{"compound": "SrBa2O3", "space_group": "No. 71", "method": "HISS", "HISS-predicted energy gap [eV]": 4.16, "calculated HISS minimum direct gap minus fundamental gap [eV]": 0.00}
{"compound": "Cs3HSe2O8 phase III", "method": "r2SCAN meta-GGA", "volume per atom [Å³ per atom]": 19.5, "experiment": "Cs3HSe2O8 (P21/m): volume 18.91 Å³/atom (diffraction)"}
{"compound": "Y2TeS2", "space_group": "No. 71", "method": "G0W0 from HSE06 with spin-orbit coupling", "E_inv (G0W0, negative for inverted bands) [eV]": 3.57, "classification margin from one-shot GW [eV]": 3.57}
{"compound": "MoHf2Si2 (301) surface", "space_group": "No. 127", "method": "r2SCAN meta-GGA", "surface energy per unit area [J/m2]": 2.47}
{"compound": "ferric antimonate", "space_group": "No. 65", "method": "HSE06 hybrid DFT", "maximum local magnetic moment [μ_B]": 4.07, "saturation magnetization [T]": 0.00, "energy gain of the FM state over the most stable alternative spin configuration [meV per magnetic atom]": -18}
{"compound": "LiSi2P3", "space_group": "No. 9", "method": "LAK", "ΔHf [eV per atom]": -0.38}
{"compound": "ZnRu4Si3", "space_group": "No. 123", "method": "r2SCAN meta-GGA", "compression modulus [GPa]": 264}
{"compound": "Ir2LaO6 (0001) surface", "space_group": "No. 162", "method": "r2SCAN meta-GGA", "remark": "may be polar", "surface energy per unit area [J/m2]": 1.09}
{"compound": "Nb2Ti3Ge3", "space_group": "No. 193", "method": "r2SCAN meta-GGA", "net magnetic moment μ [μB per atom]": 0.00}
{"compound": "Fe9O10", "space_group": "P-1", "system": "transition: Curie", "method": "HSE06 fit to orders", "θCW (HSE06, fit to magnetic configurations) [K]": 21}
{"compound": "CaFeB", "space_group": "P4/nmm", "method": "r2SCAN with spin-orbit coupling in second variation", "orbital moment mL of the most magnetic atom calculated with r²SCAN [μ_B]": 0.037}
{"compound": "Ge2Te3", "space_group": "No. 162", "method": "r2SCAN meta-GGA", "volume per atom [Å³ per atom]": 30.8}